Calculated properties

With AMSET without the carriers' screening of phonons (r²SCAN's bands fitted to HSE06's, with spin-orbit coupling), we obtain for CuAsTeSe [Pnma] (temperature: 600, bands: hse06, carriers: holes, doping: 19) a Seebeck coefficient with 10¹⁹ holes per cm³ at 600 K by AMSET of 438 μV/K, a peak power factor with holes at 600 K by AMSET of 25.2 μW/(cm K²), a peak power factor with holes at 600 K by AMSET along the best axis of 42.7 μW/(cm K²), a ratio of the best axis's peak power factor with holes at 600 K by AMSET to the worst axis's at that doping of 4.0 and a peak figure of merit with holes at 600 K for an assumed lattice of 0.97.
With r2SCAN, we obtain for La$_{6}$Ni$_{3}$Pd$_{3}$P$_{16}$S [P$\bar{4}$3n] a density of 5.60 g/cm³, an energy above competing phases of 16 meV/atom, a cohesive energy of 4.78 eV/atom and a states at Fermi level of 0.16 per eV per atom.
With r2SCAN, we obtain for CsIr$_{3}$Te$_{8}$ [C2/m] a bulk modulus of 22 GPa.
With r2SCAN, we obtain for Ta$_{3}$Os [Pm$\bar{3}$n] a density of 17.94 g/cm³, an energy above competing phases of -68 meV/atom, a cohesive energy of 8.37 eV/atom and a states at Fermi level of 0.60 per eV per atom.
With r²SCAN+U, we obtain for Ti3V2O11 [C2] a density of 3.77 g/cm³ and an energy above competing phases of 33 meV/atom.
Calculations on V$_{3}$B$_{8}$ [Fmmm] (spin-orbit: if heavy) with r2SCAN yield a logarithmic mean energy of the phonons that couple in r2SCAN, with any correction for spin-orbit coupling of 46.1 meV, a London penetration depth without defects in r2SCAN, with any correction for spin-orbit coupling of 58 nm, a coherence length without defects in r2SCAN, with any correction for spin-orbit coupling of 1796 nm and a product of λ and the phonons' mean square energy in r2SCAN, with any correction for spin-orbit coupling of 1100 meV².
Calculations on cubic perovskite BaSiO$_{3}$ with r2SCAN yield a net moment of 0.00 μB/atom.
Calculations on FeVO$_{4}$-I with r²SCAN+U yield a calculated band gap of 2.59 eV. Experiment gives it an optical gap of 2.1 eV.
With Boltzmann equation in the hybrid HSE06, we obtain for Rb2BaSnTe4 [P21212] (temperature: 300) a mean lattice thermal conductivity at 300 K by the Boltzmann equation in HSE06 of 0.35 W/(m K), a lattice thermal conductivity in its worst direction at 300 K by the Boltzmann equation in HSE06 of 0.22 W/(m K), a ratio of the best direction's lattice thermal conductivity to the worst's at 300 K by the Boltzmann equation in HSE06 of 2.10, a mean width of the phonons, as a share of their frequency, at 300 K by the Boltzmann equation in HSE06 of 4.55 % and a share of the lattice thermal conductivity that is tunnelling between modes at 300 K by the Boltzmann equation in HSE06 of 30.95 %.
With r2SCAN, we obtain for Li$_{2}$Y$_{2}$MgHfZr$_{3}$N$_{8}$ [Cm] a calculated band gap of 0.00 eV.
Calculations on C$_{5}$H$_{8}$ON$_{2}$F$_{4}$ [C2/c] with HSE06+D3 yield a volume of 9.3 Å³/atom. In experiments on C5H8ON2F4 (C2/c), the volume is 9.04 Å³/atom (93 K, diffraction).
With strained cells' levels (r²SCAN, without spin-orbit coupling), we obtain for Ag$_{3}$Au$_{3}$Ta$_{2}$Te$_{8}$ [R3m] (temperature: 300, bands: hse06, carriers: holes, doping: 19) a holes' deformation potential of 1.3 eV.
Calculations on Ti$_{3}$Nb$_{4}$WC$_{8}$ [R$\bar{3}$m] with r2SCAN yield an energy above competing phases of 32 meV/atom and a states at Fermi level of 0.31 per eV per atom.
Calculations on NH$_{4}$WO$_{3}$ [P$\bar{4}$m2] with r2SCAN yield a net moment of 0.00 μB/atom.
With Meep, on r²SCAN+rVV10 with the gap of HSE06, we obtain for ordered Cs$_{0.5}$Na$_{0.5}$InTe$_{2}$ [P4/mcc] a wire-grid extinction ratio at 248 nm of 55.1 dB and a wire-grid transmittance at 248 nm of 41 %.
Calculations on CsCuTeS$_{3}$ [P2$_{1}$3] with r2SCAN yield an electronic permittivity by r2SCAN of 4.99.
Calculations on K$_{2}$CuInSb$_{2}$ [Ibam] with r²SCAN+rVV10 yield a calculated band gap of 0.00 eV.
Calculations on the (10$\bar{1}$0) surface of Hf$_{4}$CN$_{3}$ [P6$_{3}$mc] with r2SCAN yield a work function of 2.99 eV.
With r2SCAN, we obtain for CaMgSn [F$\bar{4}$3m] a bulk modulus of 38 GPa.
With r2SCAN, we obtain for PdPt2Al6 [P-3m1] a density of 7.09 g/cm³, an energy above competing phases of 16 meV/atom, a cohesive energy of 4.97 eV/atom and a states at Fermi level of 0.37 per eV per atom.
With r2SCAN, we obtain for the (11-20) surface of YGa2 [P6/mmm] a surface energy of 1.40 J/m2.
Calculations on CsIn(TeO$_{3}$)BrCl [P2$_{1}$/c] with r2SCAN yield a volume of 24.6 Å³/atom.
With r2SCAN, we obtain for Ti$_{3}$Zn$_{4}$Al$_{5}$ [Pmmm] a density of 5.00 g/cm³, an energy above competing phases of -2 meV/atom, a cohesive energy of 3.57 eV/atom and a states at Fermi level of 0.34 per eV per atom.
Calculations on MgPdO3 [R-3] with r²SCAN+rVV10 yield an energy of formation of -1.56 eV/atom.